LDA run on MnPS3 (space group C2/m), +2% biaxial strain in the (001) plane, other dimensions held finished: calculated band gap = 0.55 eV; vs experimental value: unstrained MnPS3 (monoclinic, C2/m): band gap = 3.0 eV
GGA-PBE run on MoW₃S₇Te, ultrathin sheet, +1.2% biaxial strain in its plane (remark: doubtful) finished: ionization energy = 5.20 eV
GGA-PBE run on GaBP₂ (space group P4̄m2, tetragonal) finished: density = 3.719 g/cm³, mean distance to the nearest neighbour = 2.122 Å, lattice constant a = 3.504 Å, lattice constant c = 5.182 Å, mean distance from the B site to its 4 nearest neighbours = 2.059 Å
HSE run on scandium gallium aluminum nitride Sc₃Ga₂AlN₆ (space group P3m1, trigonal), +1.5% biaxial strain in the (0001) plane finished: calculated smallest direct gap = 3.590 eV
PBE+D3(BJ) run on titanium molybdenum sulfide TiMo₃S₈ (space group P6̄m2, hexagonal), -2% biaxial strain in the (0001) plane finished: volume = 16.9 Å³ per atom
HSE run on ruthenium iron selenide RuFeSe₄ (space group P2/m, monoclinic) finished: calculated band gap = 1.42 eV
r²SCAN run on hafnium titanium oxide Hf₂TiO₆ (space group P3̄m1, trigonal) finished: formation energy = -3.58 eV per atom
rev-vdW-DF2 run on 2H-niobium(IV) sulfide, at 6 GPa (remark: without LO-TO splitting) finished: highest zone-center phonon = 412 cm⁻¹; vs experimental value: NbS2 (3-layer polytype, R3m) at ambient pressure: highest zone-centre phonon = 450 cm⁻¹ (Raman spectroscopy)
PBE+D3(BJ) run on cadmium monosulfide (space group P6₃mc, hexagonal), on the lattice of CdSe (remark: without LO-TO splitting) finished: highest zone-center phonon = 244 cm⁻¹; vs experimental value: CdS (F-43m): highest zone-centre phonon = 246 cm⁻¹ (film, 4.1 nm, 100 K, in situ resonant Raman)
GGA-PBEsol run on columbite titanium(IV) oxide, -1% biaxial strain in the (010) plane finished: energy relative to the unstrained cell = 2.489 meV/atom, mean in-plane stress, positive in tension = -3.617 GPa
PET-OMat-S (machine-learned potential) run on intermetallic CeMg (space group Pm3̄m, cubic), +1.6% uniaxial strain along [001] finished: volume = 28.1 Å³ per atom; vs experimental value: unstrained CeMg (Pm-3m): volume = 29.61 Å³/atom (diffraction)
BLYP run on PbSi3 (space group C2/m), on the lattice of SnSi3 (remark: doubtful) finished: density of states within about 0.2 eV of the Fermi level = 0.034 states/eV per atom